Simulation summary

Task: estimate the DFT (PBEsol) result for Cu3Au-type PtNi₃ (remark: without LO-TO splitting).
Answer: top zone-centre optical mode 265 cm^-1

Task: estimate the HISS result for zinc-blende SrO (F-43m) (remark: without LO-TO splitting).
Answer: top zone-centre optical mode 331 cm^-1
In the lab, SrO (Fm-3m) shows a highest zone-centre phonon of 227 cm⁻¹ (infrared dielectric response).